MnRhGe (Ima2): theory against experiment

Volume
- calculated, PBE: 14.76 Å³/atom
- calculated, r2SCAN: 14.69 Å³/atom
- experiment: 14.71 Å³/atom (diffraction)